Computed values

| Formula | Symmetry | Functional | Calculated band gap [eV] | observed |
|---|---|---|---|---|
| senarmontite (Sb2O3) | - | HSE06 | 4.1 | optical gap 4.0 eV (roughly, for indirect transitions, at an unstated temperature, by optical measurements) |
| Tl4V2O7 | P-3m1 | r2SCAN | 2.7 | - |
| Cs2Ca2TeO6 | C2/m | HSE06 | 4.4 | - |
| Mg3N2 | P-3m1 | HSE06 | 2.8 | Mg3N2 (Ia-3): band gap 2.8 eV |
| Na2HfSi2O7 | P-1 | HSE06 | 6.5 | - |
| Ag2AlBS4 | I-4 | HSE06 | 3.2 | - |
| chalcopyrite ZnSnP2 | I-42d | r2SCAN | 1.2 | band gap 1.45 eV (chalcopyrite, 300 K, direct, undoped) |
| CuMnGaS3 | Cm | HSE06 | 2.0 | - |
| MgZrO3 | R-3 | HSE06 | 6.2 | - |
| Sr2OTe | P4/nmm | HSE06 | 2.8 | - |
| NiAs-type IrSb | - | r2SCAN | 0.0 | - |
| Cu2CdGeTeSe3 | Cm | HSE06 | 0.8 | - |
| Bi3SeS2 | P-3m1 | HSE06 | 0.0 | - |
| Ag2HgGeSe3S | Pmn21 | r2SCAN+rVV10 | 0.2 | - |
| BaSrSiO4 | P2_1/m | HSE06 | 6.3 | - |
| YBO3 | Cmcm | HSE06 | 7.1 | - |
| CdF2 | P42/mnm | r2SCAN | 3.6 | CdF2 (cubic fluorite, Fm-3m): band gap 8.0 eV |
| NaScHfO4 | Pmc21 | HSE06 | 5.8 | - |
| CaY2Te2Se2 | P2/m | HSE06 | 1.8 | - |
| Bi14CrO24 | P1 | r2SCAN | 2.4 | - |
| marcasite-type RuAs2 | Pnnm | HSE06 | 1.0 | optical gap 0.8 eV (powder, 295 K, approximate, diffuse reflectance) |
| Ba3AlF9 | Pnma | HSE06 | 8.9 | - |
| SrCu2O2 | I41/amd | HSE06 | 3.2 | band gap 3.2 eV (p-type) |
| TiSn2O4 | P42/mbc | HSE06 | 2.0 | band gap 1.5 eV (powder, surface photovoltage spectroscopy) |